formula	space group	system	method	remark	result	experiment
orthorhombic black P	-	uniaxial [100] strain of -2.25%, laterally clamped	HSE06+D3(BJ)	-	lowest zone-center optical phonon frequency (negative if imaginary) 72.75 1/cm	-
H6HfK2	P-62m	+0.5% (0001) biaxial strain	rSCAN	-	V/N 12.4 Å³ per atom	-
CGeNbTi	P6_3mc	-	r2SCAN+SOC	-	heat of formation -0.77 eV per atom	-
Hf2InN	R3m	-	DFT-PBEsol	-	aggregate compressional wave velocity V_P 4.821 km s⁻¹; transverse sound velocity v_t of the polycrystalline aggregate 2.821 km s⁻¹; Debye temperature from elastic wave velocities 366.4 K	-
OSnZr3	Pm-3m	-	PET-OMat-S (machine-learned potential)	without LO-TO splitting	maximum zone-center phonon frequency (no LO-TO splitting) 440 1/cm	-
N2SSbTi4	P-6m2	-	DFT-r2SCAN	-	phonon-induced electrical resistivity parallel to the basal plane at room temperature 29.65 μΩ-cm; c-axis ρ_e-ph at room temperature 41.92 μΩ-cm; electron-phonon coupling constant λ 0.511; electron MFP at room temperature 4.938 nm	-
AlAs3Ga4N2	C2	-	HISS	-	calculated energy band gap 1.84 eV	-
chalcopyrite BeGeN2	-	-	DD-PBE0	-	calculated energy band gap 4.73 eV	BeGeN2 (Pmc21): band gap 4.9 eV (powder, diffuse reflectance)